First-principles data

At the GGA-PBEsol level, zinc-blende MgSe (F-43m) (+3% biaxial strain in the (001) plane) shows a median photon energy hν for optical transitions of 5.819 eV, a strain-induced change in total energy of 5.135 meV atom⁻¹ and an average in-plane stress (tensile positive) of 1.032 GPa.
At the r²SCAN level, MgPtSi (Pnma) shows a formation enthalpy of -0.8 eV per atom.
According to LDA, WSe2 (P-6m2) has a hole conductivity effective mass (directional harmonic mean) of 0.985 m₀. When WSe2 (1H monolayer, P63/mmc) is measured, the hole mass is 0.4 m_e (monolayer, doped, scanning SET compressibility).
At the HISS level, Y2TiPd6 (P6/mmm) shows a spin polarization ratio near the Fermi energy of 9.98 %.
At the r²SCAN level, Ti6Al2PN (C2/m) shows a formation enthalpy of -0.9 eV per atom.
According to LAK, HfWN2 (P-6) (+1.6% biaxial strain in the (10-10) plane) has an electronic density of states near the Fermi level (within about 0.4 eV) of 0.160 states/eV per atom.
According to r2SCAN+D3(BJ), InGaO3 (Cmc2_1) (biaxially strained by +2% in the (010) plane) has a conduction-band effective mass of 0.22 m₀.
At the r²SCAN level, Nb3Si5C8 (P3m1) (+2.4% axial strain in the [1-100] direction) shows a lattice constant a of 3.236 angstrom, a c-axis length of 21.48 angstrom, a density ρ of 4.455 g/cm^3, a mean distance to the closest neighbouring atom of 1.941 angstrom, a shortest Si nearest-neighbour distance of 1.876 angstrom and a longest Si bond length in the first coordination shell of 1.966 angstrom.